Simulation summary

HSE06 predicts that CrCl2 [Pnnm] has a volume of 25.1 Å³/atom. Experimentally, it has a volume of 23.00 Å³/atom (diffraction). r²SCAN gives Ru2Si2U [I4/mmm] a volume of 16.6 Å³/atom. When it is measured, the volume is 16.30 Å³/atom (diffraction). LDA gives orthorhombic In$_{2}$Te$_{3}$ [Imm2, orthorhombic] a volume of 33.7 Å³/atom. When In2Te3 (F-43m) is measured, the volume is 35.18 Å³/atom (diffraction). r²SCAN predicts that L21 Co$_{2}$FeGe has a volume of 11.6 Å³/atom. PBE+D3 predicts that monoclinic TaCl$_{4}$ [C2/m, monoclinic] has a volume of 24.7 Å³/atom. Measurements on it find a volume of 24.57 Å³/atom (diffraction). PBEsol predicts that zinc-blende CdTe [F-43m] has a volume of 34.2 Å³/atom. Experimentally, it has a volume of 34.01 Å³/atom (diffraction). HSE06 gives CdO [Fm-3m] a volume of 13.0 Å³/atom. As measured, it has a volume of 12.95 Å³/atom (diffraction). vdW-DF3-opt2 gives monoclinic Ga$_{2}$S$_{3}$ [Cc, monoclinic] a volume of 21.6 Å³/atom. As measured, Ga2S3 (Cc) has a volume of 21.34 Å³/atom (294 K, diffraction). LDA gives NiAs-type PtSn [P63/mmc] a volume of 19.6 Å³/atom. Experiment gives it a volume of 19.81 Å³/atom (diffraction). PBEsol gives orthorhombic ZnSeO$_{3}$ [Pbca, orthorhombic] a volume of 13.4 Å³/atom. In experiments on ZnSeO3 (Pbca), the volume is 13.40 Å³/atom (diffraction). RPBE gives C15 CsBi$_{2}$ a volume of 41.9 Å³/atom. rVV10 predicts that tetragonal CaC$_{2}$ [I4/mmm, tetragonal] has a volume of 15.9 Å³/atom. Measurements on CaC2 (P-1) find a volume of 16.32 Å³/atom (diffraction). MS2 predicts that NaV2O4 [C2/c] has a volume of 11.7 Å³/atom. Experiment gives it a volume of 11.58 Å³/atom (293 K, diffraction). vdW-DF-cx predicts that orthorhombic SbF$_{3}$ [Ama2, orthorhombic] has a volume of 16.4 Å³/atom. Measurements on it find a volume of 16.76 Å³/atom (diffraction). PBEsol predicts that FeB-type MnB has a volume of 8.1 Å³/atom. Experimentally, MnB (Pnma) has a volume of 8.58 Å³/atom (diffraction). optB88-vdW gives B27 FeB a volume of 8.0 Å³/atom. In experiments on it, the volume is 8.23 Å³/atom (300 K, diffraction).